First-principles data

At the r2SCAN+rVV10 level, a nanosheet of MnSeTe (2L, parallel, top-layer Se over bottom-layer Mn) shows a density of states N(E) averaged over approximately EF ± 0.2 eV of 0.378 states/eV per atom, a spin polarisation in the vicinity of the Fermi level of 77.18 %, a maximum spin magnetic moment on a single atom of 3.550 Bohr magnetons and an adhesion energy between the two layers of 0.354 J/m².

According to r2SCAN+rVV10, Ge₄NiPt (space group P2/m, No. 10) (superlattice with 1/1 periodicity) has a theoretical energy band gap of 0.00 eV.

According to optB86b-vdW, CrV₅ (space group Cmmm, No. 65) has a density of states N(E) averaged over approximately EF ± 0.4 eV of 1.399 states/eV per atom.

According to r2SCAN, IrRhW₂ (space group Pmma, No. 51) (superlattice with 2/2 periodicity) has a crystallographic density Dx of 18.56 g/cc, a mean nearest-neighbour (NN) spacing of 2.714 Å, an a-axis length of 4.457 Å, a b of 11.04 Å, a cell length c of 4.822 Å and a mean bond length at the Ir site for 12-fold coordination of 2.762 Å.

At the RPA@r2SCAN level, Cr2FeAl (space group Immm) shows an E_form of -0.11 eV per atom.

At the r2SCAN level, GeNiSi (space group P4/nmm, No. 129) (superlattice with 1/1 periodicity) shows a density of states N(E) averaged over approximately EF ± 0.4 eV of 0.297 states/eV per atom.

At the HISS+SOC level, SrInBi2 (space group P4/mmm) shows a mean atomic volume of 31.5 Å3/atom.

According to HSE06, Au₄BiIn₂Sb (space group Amm2, No. 38) (superlattice with 2/2 periodicity) has a density of states N(E) averaged over approximately EF ± 0.4 eV of 0.325 states/eV per atom.

At the r2SCAN level, Mn₃OTi₃ (space group P3̄1m, No. 162) (superlattice with 2/2 periodicity) shows a density of states N(E) averaged over approximately EF ± 0.4 eV of 0.632 states/eV per atom, a spin polarisation in the vicinity of the Fermi level of -13.13 % and a maximum spin magnetic moment on a single atom of 3.364 Bohr magnetons.

According to PBEsol, alpha-AgGaO2 (space group R-3m) has an E_form of -1.33 eV per atom.

According to WC, Ge₂LuY (space group Pmma, No. 51) (superlattice with 1/1 periodicity) (remark: doubtful: it includes the strain energy of another functional's geometry) has an E_form of -0.90 eV per atom.

At the PBEsol level, C₃Mg₂ (space group C2/m, No. 12) shows an E_form of 0.20 eV per atom. Experimentally, C3Mg2 (Pnnm) has a formation enthalpy of 79.5 kJ/mol (298 K).

According to r2SCAN, Ti3Al (space group P63/mmc) has an E_form of -0.31 eV per atom. Measurements on it find a formation enthalpy of -100.4 kJ/mol, or -0.2602 eV/atom (300 K).

At the LDA level, SnTi₆Zn (space group P4/mmm, No. 123) (superlattice with 1/1 periodicity) shows a theoretical energy band gap of 0.00 eV.

According to r2SCAN, Ni2In3 (space group P-3m1) has a mean atomic volume of 17.6 Å3/atom. Measurements on Ni2In3 (P-3m1) find a volume of 17.65 Å³/atom (diffraction).

According to PET-MAD-S 1.6 (machine-learned potential), V3Mo3Sn2 (space group R32) (1 + 1 superlattice) has an isotropic shear modulus μ (Hill approximation) of 89.21 GPa, a Hill-averaged Young's modulus of 229.2 GPa, a highest Γ-point phonon frequency of the simulation cell of 257.4 cm^-1, a Hill-averaged Poisson ratio of 0.285, a polycrystalline longitudinal elastic wave velocity vl of 5.750 km s⁻¹ and a transverse sound velocity vt of the polycrystalline aggregate of 3.155 km s⁻¹.

At the r2SCAN level, In2SbAs (space group P4/mmm) (3 + 3 superlattice) shows a crystallographic density Dx of 6.884 g/cc, a mean nearest-neighbour (NN) spacing of 2.855 Å, an a-axis length of 4.182 Å, a cell length c of 17.64 Å, a mean bond length at the As site for 6-fold coordination of 2.907 Å and a mean bond length at the Sb site for 6-fold coordination of 2.998 Å.

According to HSE06, Ca3MgN (space group Pm-3m) has an incompressibility of 45 GPa.

According to r2SCAN, BiInSe₂ (space group R3̄m, No. 166) has an incompressibility of 38 GPa.

According to EAM (force field), Au₃Mg₂Pd₃ (space group P2₁/m, No. 11) (superlattice with 2/2 periodicity) has a mean atomic volume of 17.1 Å3/atom.

At the PBEsol level, Zr8NiPtAlGa (space group P422) (1 + 1 superlattice) shows a theoretical energy band gap of 0.00 eV.

At the PBEsol level, Bi₂Cl₂O₄PbSn (space group Amm2, No. 38) (remark: doubtful) shows a harmonic average of the effective mass of holes over crystal directions of 1.526 m_e.

According to PBEsol+DMFT, 3R-NbS₂ has a largest paramagnetic-state d-shell local moment at long times of 0.255 Bohr magnetons, an instantaneous d-shell moment (maximum over sites) of 1.690 Bohr magnetons and a quasiparticle mass enhancement 1/Z of 1.180.

According to SG4, Ti8CoIr (space group P4/m) (1 + 1 superlattice) has a mean atomic volume of 15.2 Å3/atom.

According to r2SCAN, GePtSiY (space group C2/m, No. 12) (superlattice with 2/2 periodicity) has a mean atomic volume of 18.8 Å3/atom.

According to r2SCAN, Co4Pt2Al3Ga3 (space group Pmmm) (2 + 2 superlattice) has a density of states N(E) averaged over approximately EF ± 0.4 eV of 0.366 states/eV per atom.

At the HSE06 level, Nb2IrPtSi2 (space group Pmc21) (1 + 1 superlattice) shows an E_form of -1.00 eV per atom.

According to r2SCAN+D3(BJ), S₅Se₂Sn₂TeZr₂ (space group P3m1, No. 156) (superlattice with 2/2 periodicity) has an E_form of -1.06 eV per atom.

According to SevenNet-l3i5 (machine-learned potential), AgAuF₂O₄Sr₄ (space group C2/m, No. 12) has an E_form of -2.38 eV per atom.

At the MACE-MPA-0 (machine-learned potential) level, CoFeMn₂ (space group Amm2, No. 38) (superlattice with 1/1 periodicity) shows an E_form of 0.04 eV per atom.

According to PBEsol, NbVMo2B4 (space group Amm2) has a density of states N(E) averaged over approximately EF ± 0.4 eV of 0.417 states/eV per atom.

According to optB88-vdW, NbTaTi₂ (space group P2₁/m, No. 11) (superlattice with 2/2 periodicity) has a density of states N(E) averaged over approximately EF ± 0.4 eV of 1.466 states/eV per atom.